| Formula | Space group | System | Functional | Remark | Average volume per atom [Å^3/atom] | lab value |
|---|---|---|---|---|---|---|
| La2CoNbS6 | P4/mmm | - | MACE-MPA-0 (machine-learned potential) | - | 20 | - |
| PtSn4 | Ccce, orthorhombic | - | r2SCAN | - | 24 | volume = 23.39 Å³/atom (diffraction) |
| MnPt2Pd9 | P-3m1 | - | SevenNet-l3i5 (machine-learned potential) | - | 15 | - |
| Ti3Mo3Al4 | Amm2 | - | MACE-MPA-0 (machine-learned potential) | - | 16 | - |
| TaWMo2Se8 | P3m1, trigonal | +2% biaxial strain in the (0001) plane | PBE+D3(BJ) | - | 21 | - |
| HfSnSi4Ge6 | C222, orthorhombic | - | SevenNet-l3i5 (machine-learned potential) | - | 24 | - |
| Ba2MnAlF9 | P21, monoclinic | - | PBE+U | - | 15 | - |
| CsRbGa2BrCl5 | Imm2, orthorhombic | - | PBE+D3 | - | 30 | - |
| ScRuNi2O6 | R3, rhombohedral | - | PET-OMat-S (machine-learned potential) | not the ground state | 11 | - |
| FeAu2CdZn4 | R-3m | - | PET-OMat-S (machine-learned potential) | - | 16 | - |
| Ta4Si3 | R3m, rhombohedral | - | PBE | - | 17 | - |
| Ni3Ag3Sn2 | P-4m2, tetragonal | - | PBE | - | 16 | - |
| Al3AsSb2 | Imm2, orthorhombic | - | PET-MAD-S 1.6 (machine-learned potential) | - | 27 | - |
| WTeO6 | Pmma, orthorhombic | - | rev-vdW-DF2 | - | 12 | - |
| pyrite-type RuS2 | Pa-3 | - | PBEsol | - | 14 | volume = 14.72 Å³/atom (diffraction) |
| β-cristobalite SiO2 | Fd-3m, cubic | +1.2% uniaxial strain along [111] | PBE | - | 17 | unstrained SiO2 (Fd-3m): volume = 15.04 Å³/atom (diffraction) |